Computed values

[DFT-LDA] In2AlP2Sb (Imm2), (010) surface, 6.4 Å film: work function = 4.8 eV
[DFT (PBEsol)] D022 VPt3 (I4/mmm): formation energy per atom = -0.5 eV per atom; vs experiment: formation enthalpy -110 kJ/mol (direct synthesis calorimetry at 1473 K)